## trigonal ScCu2GaO4 (P-3m1, #164), +1.5% equibiaxial strain in (0001)
PBEsol results
cell volume per atom: 12.1 A^3/atom

## tetragonal CuBiOTe (P4/nmm, #129), -1% equibiaxial strain in (001)
PBE results
cell volume per atom: 19.9 A^3/atom

## rhombohedral KLaO2 (R-3m, #166), +1.2% equibiaxial strain in (10-10)
PBE results
cell volume per atom: 19.4 A^3/atom
measured: unstrained KLaO2 (R-3m): volume = 18.49 Å³/atom (diffraction)

## Cd2HfTiO6 (I4/m)
PBE results
cell volume per atom: 12.2 A^3/atom

## trigonal GaAlN2 (P3m1, #156), under 7.5 GPa
PET-OMat-S (machine-learned potential) results
cell volume per atom: 10.8 A^3/atom

## tetragonal SnMgO2 (P4mm, #99)
RPBE+D3 results
cell volume per atom: 17.0 A^3/atom

## tetragonal SiGe (I-4m2, #119)
GFN1-xTB (tight binding) results
cell volume per atom: 17.9 A^3/atom

## monoclinic SnGe3Se4 (Pm, #6)
rev-vdW-DF2 results
cell volume per atom: 24.5 A^3/atom

## trigonal MnFeCo4Ni2 (P3m1, #156), +2% equibiaxial strain in (0001)
PBEsol results
cell volume per atom: 10.7 A^3/atom

## trigonal Hf2TaS5Se (P3m1, #156), +2% uniaxial strain parallel to [1-100]
PBE+D3(BJ) results
cell volume per atom: 21.2 A^3/atom

## trigonal Sn3S4Se2 (P3m1, #156)
rev-vdW-DF2 results
cell volume per atom: 24.1 A^3/atom

## tetragonal TiTaMo6 (P4/mmm, #123)
SevenNet-l3i5 (machine-learned potential) results
cell volume per atom: 16.1 A^3/atom

## Al5InSb6 (P31m), -1% biaxial strain in the (0001) plane
PET-OMat-S (machine-learned potential) results
cell volume per atom: 30.7 A^3/atom

## RuB2 (Pmmn), +1% uniaxial strain along [001]
MACE-MPA-0 (machine-learned potential) results
cell volume per atom: 8.9 A^3/atom
measured: unstrained RuB2 (Pmmn): volume = 8.97 Å³/atom (diffraction)

## orthorhombic sodium fluoroborate
MACE-MPA-0 (machine-learned potential) results
cell volume per atom: 12.8 A^3/atom
measured: volume = 12.11 Å³/atom (diffraction)

## tetragonal LiTiCo6C2 (P4/mmm, #123)
MACE-MPA-0 (machine-learned potential) results
cell volume per atom: 10.5 A^3/atom

## orthorhombic BiSbO2Te2 (Cmmm, #65), under 6 GPa
r²SCAN results
cell volume per atom: 22.2 A^3/atom

## orthorhombic Zn5S2SeTe2 (Imm2, #44)
Stillinger-Weber (force field) results
cell volume per atom: 23.9 A^3/atom

## hcp magnesium metal, under 1.5 GPa
PET-MAD-S 1.6 (machine-learned potential) results
cell volume per atom: 21.9 A^3/atom
measured: Mg (P63/mmc) at ambient pressure: volume = 23.79 Å³/atom (diffraction)

## monoclinic Ta2Nb4C3 (Cm, #8)
PBE results
cell volume per atom: 14.2 A^3/atom

## orthorhombic Pb3ZrTi2O9 (Pmm2, #25)
PET-MAD-S 1.6 (machine-learned potential) results
cell volume per atom: 13.5 A^3/atom

## cubic Sc2Os2O7 (Fd-3m, #227)
SevenNet-0 (machine-learned potential) results
cell volume per atom: 11.3 A^3/atom

## trigonal Sb2SSe2 (P3m1, #156), under 3 GPa
PBE+D3(BJ) results
cell volume per atom: 24.4 A^3/atom

## trigonal GaAl5N5P (P3m1, #156)
LDA results
cell volume per atom: 11.6 A^3/atom

## orthorhombic CdGa2S4 (cadmium thiogallate) (Cccm, #66)
PET-OMat-S (machine-learned potential) results
cell volume per atom: 21.9 A^3/atom
measured: CdGa2S4 (I-4): volume = 22.37 Å³/atom (diffraction)

## A15 Mo3Os (Pm-3n, #223), +2.4% equibiaxial strain in (001)
PBEsol results
cell volume per atom: 15.6 A^3/atom
measured: unstrained Mo3Os (Pm-3n): volume = 15.33 Å³/atom (diffraction)

## half-Heusler lanthanum platinum bismuthide
LDA results
cell volume per atom: 26.3 A^3/atom

## monoclinic HfTiSi2 (P2_1/m, #11), -1.6% equibiaxial strain in (001)
CHGNet 0.3.0 (machine-learned potential) results
cell volume per atom: 16.0 A^3/atom

## Li6CoCl8 Suzuki phase, -0.8% equibiaxial strain in (111)
PBEsol results
cell volume per atom: 17.2 A^3/atom
measured: unstrained Li6CoCl8 (Fm-3m): volume = 17.99 Å³/atom (diffraction)

## orthorhombic NaTlCr4O8 (Pmmn, #59)
PBE+U results
cell volume per atom: 12.5 A^3/atom

## W2C (Pnnm)
PET-OMAD-S (machine-learned potential) results
cell volume per atom: 12.3 A^3/atom

## Ti (P6/mmm)
MEAM (force field) results
cell volume per atom: 17.7 A^3/atom
measured: Ti (P63/mmc): volume = 17.66 Å³/atom (diffraction)